DFT results

Q: What does PBEsol give for LaGa<sub>6</sub>Al (space group No. 123) (uniaxial [110] strain of +3%)?
A: The calculated energy gap is 0.00 eV.

Q: What does BEEF-vdW give for Ni<sub>7</sub>Co (space group No. 166)?
A: The calculated energy gap is 0.00 eV.

Task: estimate the HSE06 result for Cu<sub>4</sub>SiGeTe<sub>6</sub> (space group No. 8) (under biaxial strain of -2.4% in the (100) plane).
Answer: calculated energy gap 0.00 eV

Task: estimate the PBEsol result for MnAlB (space group Cmmm).
Answer: calculated energy gap 0.00 eV

Task: estimate the RS-DDH result for Cs2Rb2HgSb2 (space group R-3m) (+1% biaxial strain in the (0001) plane).
Answer: calculated energy gap 1.58 eV

Q: What does DD-RSH-CAM give for 4H-SnS<sub>2</sub> (at p = 2 GPa)?
A: The calculated energy gap is 2.06 eV.
As measured, SnS2 (4-layer polytype, P63mc) at ambient pressure has a band gap of 2.22 eV (optical absorption).

Task: estimate the HISS result for hexagonal diamond Si (space group P63/mmc).
Answer: calculated energy gap 1.24 eV
Experiment gives it a band gap of 1.2 eV (4-layer polytype, optical transmission).

Q: What does rev-vdW-DF2 give for antiperovskite Sc3InN (space group Pm-3m)?
A: The calculated energy gap is 0.00 eV.

Q: What does LDA give for Pb<sub>2</sub>CdSSe<sub>2</sub> (space group No. 107) (under biaxial strain of +0.8% in the (001) plane)?
A: The calculated energy gap is 0.00 eV.

Q: What does vdW-DF-cx give for RhPdAs (space group No. 129) (uniaxial [100] strain of +0.8%)?
A: The calculated energy gap is 0.00 eV.

Q: What does HISS+SOC give for BaSrIr<sub>2</sub>Rh<sub>4</sub>In<sub>8</sub> (space group No. 10)?
A: The calculated energy gap is 0.00 eV.

Task: estimate the r²SCAN result for Rb<sub>2</sub>TeCl<sub>4</sub>Br<sub>2</sub> (space group No. 139).
Answer: calculated energy gap 2.37 eV

Q: What does evGW0@r2SCAN give for Rb<sub>2</sub>CdGeSe<sub>4</sub> (space group No. 82) (under +3% shear between [100] and [001])?
A: The calculated energy gap is 3.15 eV.

Q: What does r2SCAN+D3(BJ) give for RbTe (space group P-62m) (at 0.5 GPa)?
A: The calculated energy gap is 0.72 eV.

Task: estimate the HSE12s result for Sb<sub>2</sub>SSe<sub>2</sub> (space group No. 160).
Answer: calculated energy gap 0.67 eV
In experiments on Sb2SSe2 (alloy, Pnma), the band gap is 1.25 eV (nanostructure, optical absorption).

Q: What does GW (G0W0@r2SCAN) give for SnTeS<sub>4</sub> (space group No. 2) (under biaxial strain of +1% in the (100) plane)?
A: The calculated energy gap is 1.55 eV.